First-principles data

* HfGeO4 (hafnium germanate) in Pmn21: MACE-MPA-0 (machine-learned potential) volume 18 Å³/atom; vs observed: HfGeO4 (I41/a): volume = 10.34 Å³/atom (diffraction)
* (010) PtNiSi2 surface in Pmc21, 5.9 Å thin film: DFT (r2SCAN) work function 4.8 eV
* TiPt2S2Se4, isolated sheet: GFN1-xTB (tight binding) calculated band gap 0.5 eV
* WSnS4 in Imma: DFT (r2SCAN) formation energy -0.5 eV/atom